{"formula": "Pb3Sn3S4Se2", "sg": "P3m1", "xc": "HSE", "computed direct band gap [eV]": 0.434}
{"formula": "GaRuSr2", "sg": "R3m, #160", "xc": "vdW-DF-cx", "remark": "doubtful", "Fermi-surface average of vF [10⁵ m/s]": 3.368}
{"formula": "Zn4STe3", "sg": "P3m1", "xc": "GGA-PBEsol", "average volume per atom [A^3/atom]": 26}
{"formula": "Si3Ge2Sn", "sg": "Imm2, #44", "xc": "LDA", "K0 [GPa]": 78}
{"formula": "Sn2C", "sg": "I-4m2, #119", "xc": "r²SCAN", "near-Fermi-level density of states (DOS, window half-width ≈ 0.4 eV) [states/eV per atom]": 0.307, "max. Γ phonon freq. (computed cell) [cm⁻¹]": 640.4}
{"formula": "TaZr2CN", "sg": "C2, #5", "xc": "r²SCAN-L", "near-Fermi-level density of states (DOS, window half-width ≈ 0.2 eV) [states/eV per atom]": 0.344}
{"formula": "MoTi3", "sg": "Amm2, #38", "xc": "PET-OMat-S (machine-learned potential)", "E_f [eV per atom]": 0.0}
{"formula": "AlY3N", "sg": "Pm-3m, #221", "xc": "GGA-PBEsol", "K0 [GPa]": 95}
{"formula": "SnGe5N8", "sg": "F-43m, #216", "case": "ε_biax = -1.6% in the (001) plane", "xc": "GGA-PBEsol", "min. optical phonon freq. at Γ (imag. as negative) [cm⁻¹]": 144.8, "orientation-averaged phonon thermal conductivity at room temperature [W m⁻¹ K⁻¹]": 33.20, "κL perpendicular to c at room temperature [W m⁻¹ K⁻¹]": 33.15, "lattice thermal conductivity in the c direction at room temperature [W m⁻¹ K⁻¹]": 33.31, "average lattice thermal conductivity of the isotopically pure crystal at room temperature [W m⁻¹ K⁻¹]": 34.99}
{"formula": "Ir3Na3Se5S", "sg": "Cm, #8", "xc": "GGA-PBEsol", "polycrystalline shear wave velocity [km s⁻¹]": 2.027, "Debye temperature ΘD from the average sound velocity [K]": 248.7}
{"formula": "Ga4P3As", "sg": "P3m1, #156", "case": "ε_biax = +0.5% in the (11-20) plane", "xc": "r²SCAN", "average volume per atom [A^3/atom]": 21}
{"formula": "Ti4C2SbAs", "sg": "P-6m2, #187", "xc": "r²SCAN", "E_f [eV per atom]": -0.9}
{"formula": "InTi3N", "sg": "Pm-3m, #221", "case": "ε_biax = +1% in the (001) plane", "xc": "vdW-DF3-opt1", "remark": "without LO-TO splitting", "highest Γ-point phonon frequency [cm⁻¹]": 626}
{"formula": "Sc2Se3", "sg": "R-3c, #167", "xc": "PET-OMAD-S (machine-learned potential)", "remark": "without LO-TO splitting", "highest Γ-point phonon frequency [cm⁻¹]": 291}
{"formula": "BiY3O", "sg": "Pm-3m, #221", "xc": "HSE12s", "average volume per atom [A^3/atom]": 22}
{"formula": "2H-NbS2", "sg": "P63/mmc, #194", "case": "ε_biax = -1.2% in the (0001) plane", "xc": "HSE06+D3(BJ)", "near-Fermi-level density of states (DOS, window half-width ≈ 0.2 eV) [states/eV per atom]": 0.673, "ΔE vs. the undeformed cell [meV atom⁻¹]": 4.218, "average of the two in-plane principal stresses (tension taken as positive) [GPa]": -3.490}
{"formula": "SnMnIn", "sg": "P4/nmm, #129", "xc": "r²SCAN", "lattice parameter a [Å]": 4.529, "c-axis length [Å]": 6.497, "mass density [g/cm^3]": 7.189, "mean nearest-neighbour distance [Å]": 2.869, "average nearest-neighbor distance around In (CN = 9) [Å]": 3.048}
{"formula": "AlLaTe2", "sg": "Pm, #6", "case": "uniaxially strained by -2.4% along [001]", "xc": "GGA-PBEsol", "computed E_gap [eV]": 0.4}
{"formula": "Sr4S3Se", "sg": "Pm-3m, #221", "xc": "GGA-PBEsol", "average volume per atom [A^3/atom]": 27}
{"formula": "HgSe", "sg": "Pnma, #62", "case": "-2.25% biaxial strain parallel to (100), zero out-of-plane strain", "xc": "PET-OMAD-S+D3(BJ) (machine-learned potential)", "remark": "doubtful: it relaxed to a cell whose proportions differ from the given one's by over 8%; without LO-TO splitting", "highest Γ-point phonon frequency [cm⁻¹]": 204, "measured": "unstrained HgSe (F-43m): highest zone-centre phonon = 132 cm⁻¹ (far-infrared reflectivity)"}
{"formula": "V2NbZrGe2", "sg": "P4mm, #99", "xc": "GGA-PBEsol", "E_f [eV per atom]": -0.6}
{"formula": "MoTa2N3", "sg": "R32, #155", "xc": "GGA-PBEsol", "E_f [eV per atom]": -1.1}
{"formula": "Sb4O2S2TeSe", "sg": "Cm, #8", "xc": "DD-r²SCANH", "computed E_gap [eV]": 1.3}
{"formula": "Ti2Pt2GeSn", "sg": "R3m, #160", "xc": "HSE", "computed E_gap [eV]": 1.4}
{"formula": "SnZn4GeO8", "sg": "C2/m, #12", "xc": "rigid-ion Morse (force field)", "K0 [GPa]": 147}
{"formula": "TaSi3CGe3", "sg": "Pmm2, #25", "xc": "PET-MAD-S 1.6 (machine-learned potential)", "remark": "without LO-TO splitting", "highest Γ-point phonon frequency [cm⁻¹]": 632}
{"formula": "CoMo3", "sg": "Pm-3n, #223", "xc": "LDA", "near-Fermi-level density of states (DOS, window half-width ≈ 0.4 eV) [states/eV per atom]": 1.222, "spin polarisation in the vicinity of the Fermi level [%]": -10.03, "largest single-site spin moment (m_max) [μB]": 0.656}
{"formula": "Sr2CuInO3S", "sg": "P4/nmm", "xc": "GGA-PBEsol", "effective mass of electrons [mₑ]": 0.22}
{"formula": "In2Al2AsSb3", "sg": "P3m1", "xc": "GGA-PBEsol", "E_f [eV per atom]": -0.1}
{"formula": "Ag5Al", "sg": "P4/mmm", "case": "at 6 GPa", "xc": "AM05", "near-Fermi-level density of states (DOS, window half-width ≈ 0.2 eV) [states/eV per atom]": 0.276}
{"formula": "AgGeSb", "sg": "P63mc", "xc": "GGA-PBEsol", "K0 [GPa]": 69}
{"formula": "GaCo2Ti", "sg": "I4/mmm, #139", "xc": "MACE-MPA-0 (machine-learned potential)", "average volume per atom [A^3/atom]": 12, "measured": "GaCo2Ti (Fm-3m): volume = 12.47 Å³/atom (diffraction)"}